Simulation summary

We ran vdW-DF-cx on rock-salt LaAs (space group Fm-3m) (+1.5% biaxial strain in the (001) plane) (remark: doubtful) and found that its electronic density of states near the Fermi level (within about 0.2 eV) is 0.105 states/eV per atom.
We ran rSCAN on an atomically thin sheet of Hf2TeSeS2 (+0.5% in-plane biaxial strain) and found that its E_vac − E_CBM is 5.0 eV.
When a sheet of Ga2SeS (+0.5% biaxial strain in its plane) is calculated with HSE06@PBE (remark: doubtful), the E_vac − E_CBM is 3.5 eV.
We ran r2SCAN on TiRuNi2Si8 (space group P2/m) (P = 4 GPa) and found that its a is 6.198 Å, its cell length b is 3.740 Å, its c lattice constant is 7.447 Å, its density ρ is 4.893 g/cm^3 and its average nearest-neighbor distance is 2.322 Å.
When cobalt (space group Fm-3m) is calculated with LDA (remark: doubtful), the electronic density of states near the Fermi level (within about 0.2 eV) is 1.266 states/eV per atom, the DOS spin polarization near EF is -53.97 %, the Young's modulus (Voigt–Reuss–Hill average) is 321.8 GPa, the Poisson's ratio (Hill) is 0.295 and the polycrystalline P-wave velocity is 6.622 km s⁻¹. Experimentally, Co (Fm-3m) has a Young's modulus of 199.7 GPa (β (fcc), 298 K) and a Poisson's ratio of 0.337 (β (fcc), 298 K). Experimentally, Co (P63/mmc) has a longitudinal speed of sound of 5.73 km/s (polycrystal).
When Ru2Ir2Cu3Al7 (space group P4mm) is calculated with PET-OMat-S (machine-learned potential), the E_form is -0.6 eV atom⁻¹.
We ran HSE06 on Lu2YSc3O9 (space group P3m1) (biaxial ε∥ = +3%, (0001) plane) and found that its calculated min. direct gap is 5.483 eV.
When Sc3GaN4 (space group R-3m) is calculated with PBEsol, the E_form is -1.6 eV atom⁻¹.
When Ba3Si2 (space group P4_32_12) is calculated with LDA, the direction-averaged hole mass mh (harmonic mean) is 2.431 mₑ.
We ran MEAM (force field) on Pt7Ni (space group P2/m) (biaxial ε∥ = +2%, (001) plane) and found that its total energy per atom referenced to zero strain is 11.63 meV atom⁻¹ and its average in-plane stress (tensile positive) is 6.126 GPa.
When NbV2Ge2 (space group P4/mbm) is calculated with PBE, the maximum local spin moment is 0.000 μB.
We ran MACE-MPA-0 (machine-learned potential) on LaGdO2Te (space group P3m1) and found that its VRH shear modulus G is 42.54 GPa, its Young's modulus (Voigt–Reuss–Hill average) is 109.7 GPa, its elastic tensor component C11 is 130.6 GPa, its elastic tensor component C12 is 60.20 GPa, its elastic tensor component C13 is 61.34 GPa and its elastic tensor component C33 is 155.0 GPa.
When Ca2ZrTiO6 (space group P4/mmm) (fixed Sr2ZrTiO6 cell) is calculated with HSEsol, the calculated min. direct gap is 3.509 eV.
When Li2AgNbO4 (space group P-6m2) (at 8 GPa) is calculated with PBE, the volume per atom is 12 A^3/atom.
We ran PBEsol on B1 rubidium chloride and found that its volume per atom is 35 A^3/atom. Measurements on it find a volume of 35.63 Å³/atom (diffraction).
When iron (space group Fm-3m) is calculated with r2SCAN (remark: doubtful), the electronic density of states near the Fermi level (within about 0.2 eV) is 1.543 states/eV per atom and the mean carrier speed at the Fermi energy is 3.891 10⁵ m/s.